{"compound": "monoclinic Re2La3O10", "space_group": "C2/m", "method": "DFT-PBE", "lattice constant a [Å]": 7.943, "lattice constant b [Å]": 7.869, "lattice constant c [Å]": 7.224, "density [g/cm³]": 7.692, "mean distance to the nearest neighbour [Å]": 2.037, "β of the conventional cell [°]": 114.8, "measured": "a = 7.901, b = 7.866, c = 7.115 Å (structure determination, on the paper's own axes)"}